formula	space group	system	measured	theory	remark	volume [Å³ per atom]
KV2O5	Pmmn	-	-	MACE-MPA-0 (machine-learned potential)	-	16
monoclinic Na2CO3	-	(100) biaxial strain, ε = +2.4%	unstrained Na2CO3 (C2/m): volume 11.56 Å³/atom (295 K, diffraction)	DFT-PBE	-	12
LaRh2InBi	I4mm	-	-	MACE-MPA-0 (machine-learned potential)	-	23
Cr4CN3	Cmmm	-	-	SevenNet-0 (machine-learned potential)	doubtful: it relaxed to a cell whose proportions differ from the given one's by over 8%	9